Within AM05, ScAl2Si2 [P-3m1] is found to have a formation energy from the elements of -0.31 eV atom⁻¹. HfTiNS [P63mc] was studied in PBEsol, where its formation energy from the elements equals -1.71 eV atom⁻¹. Within TASK, GaInS2 [R3m] (remark: doubtful) is found to have a mh* (harmonic average over directions) of 0.453 m_e. K3AlGa2Sb3H3 [Cm] was studied in PBEsol, where its cell volume per atom equals 25.2 Å3/atom. Hf2HgI2Br2 [C2/m] was studied in PBEsol, where its formation energy from the elements equals -0.94 eV atom⁻¹. Within vdW-DF-C09, CaScNi2As2 [P-3m1] is found to have a calculated VBM–CBM gap of 0.00 eV. antifluorite dimagnesium silicide (at 6 GPa) was studied in PET-MAD-S 1.6 (machine-learned potential) (remark: without LO-TO splitting), where its highest-frequency Γ mode without LO–TO splitting equals 332 cm-1. In experiments on Mg2Si (Fm-3m) at ambient pressure, the highest zone-centre phonon is 266.9 cm⁻¹ (300 K, infrared-active TO mode). Within EAM (force field), TiPd7 [Fm-3m] (ε_biax = +3% in the (001) plane, all other strains zero) is found to have a strain energy of 26.35 meV/atom and a ⟨σ∥⟩ (tension positive) of 8.526 GPa. Within HSE06, ordered TiS1.75Te0.25 [R3m] is found to have a conduction-band effective mass of 1.88 m_e. Within LDA, HfZr2S4Se2 [P-3m1] (remark: doubtful: the gap is so narrow that the bands may be inverted) is found to have a mh* (harmonic average over directions) of 0.273 m_e. Within r2SCAN, ZnO2 [Pa-3] (-4.5% biaxial strain in the (001) plane) is found to have a lowest zone-center optical phonon frequency (negative if imaginary) of 106.5 cm-1, a ⟨ε∞⟩ of 3.789 and a polarization-averaged long-wavelength refractive index of 1.946. Within N12, Ti2H [C2/m] is found to have a cell volume per atom of 11.5 Å3/atom. chalcopyrite silver indium disulfide (+1.5% [100]/[001] shear strain) was studied in r2SCAN, where its strain energy equals 0.362 meV/atom and its shear stress σs equals 0.318 GPa. CaMn2As2 [P-3m1] (ε_biax = +3% in the (0001) plane, all other strains zero) was studied in LDA (remark: not the ground state), where its electronic DOS in a window of about ±0.2 eV centered on the Fermi energy equals 1.197 states/eV per atom, its degree of spin polarisation around EF equals -40.79 % and its largest local magnetic moment (spin contribution) equals 3.878 Bohr magnetons. c-Zr3N4 [I-43d] (+1% biaxial strain in the (110) plane) was studied in DD-RSH-CAM, where its calculated lowest direct bandgap equals 1.509 eV. Experiment gives unstrained Zr3N4 (cubic Th3P4 type, I-43d) a band gap of 1.6 eV (direct; spectroscopy combined with theory, soft X-ray spectroscopy). CaTiN2 [I-42d] was studied in PBEsol (remark: without LO-TO splitting), where its highest-frequency Γ mode without LO–TO splitting equals 797 cm-1.